Simulation summary

rVV10 predicts that octafluoronaphthalene (C10F8) (+0.8% uniaxial strain along [010]) has a volume per atom of 12.0 Å³ per atom. Experiment gives unstrained C10F8 (P21/c) a volume of 11.76 Å³/atom (100 K, diffraction).
EAM (force field) predicts that the Mg-Pd compound MgPd3 [Pmmn] (at 12 GPa) has a volume per atom of 15.0 Å³ per atom.
PBEsol gives Ba2AgAl2O6 [C2/m] a volume per atom of 16.8 Å³ per atom.
PBEsol gives the Ba-Li-Al compound BaLi2Al [Cmcm] a volume per atom of 27.8 Å³ per atom.
MACE-MPA-0 (machine-learned potential) predicts that the iridium silicide Ir3Si [Fm-3m] has a volume per atom of 14.4 Å³ per atom.
r²SCAN gives the W-Mn-Au compound W2Mn3Au [P6_3/mmc] (remark: doubtful) a volume per atom of 13.4 Å³ per atom.
SG4 predicts that the Sc-Pd-Pt compound Sc4PdPt3 [R-3m] has a volume per atom of 17.4 Å³ per atom.
SG4 predicts that Ca2Au5Al2 [P4/mmm] (-1% biaxial strain in the (100) plane) has a volume per atom of 19.6 Å³ per atom.
HSE06+D3 gives C4H5F3O3 [P-1] (at 3 GPa) a volume per atom of 8.4 Å³ per atom. As measured, C4H5F3O3 (P-1) at ambient pressure has a volume of 9.98 Å³/atom (100 K, diffraction).
vdW-DF2 gives Ba3Mg2Cu2Bi4 [P-3m1] (+1% biaxial strain in the (0001) plane) a volume per atom of 36.0 Å³ per atom.
HSE06 predicts that MgScIr4 [F-43m] (-0.5% uniaxial strain along [111]) has a volume per atom of 16.3 Å³ per atom.
HSE06+D3 gives SbCl5 (antimony pentachloride) [P6_3/mmc] (at 1 GPa) a volume per atom of 29.8 Å³ per atom. In the lab, SbCl5 (P63/mmc) at ambient pressure shows a volume of 32.43 Å³/atom (diffraction).